formula	symmetry	case	measured	theory	result
CoFe₃B₄	Imm2	-0.5% uniaxial strain along [100]	-	revPBE	net magnetization 0.56 μB per atom
zinc-blende gallium monoarsenide	-	-	volume = 22.59 Å³/atom (diffraction)	PBE+D3	atomic volume 23.5 Å^3/atom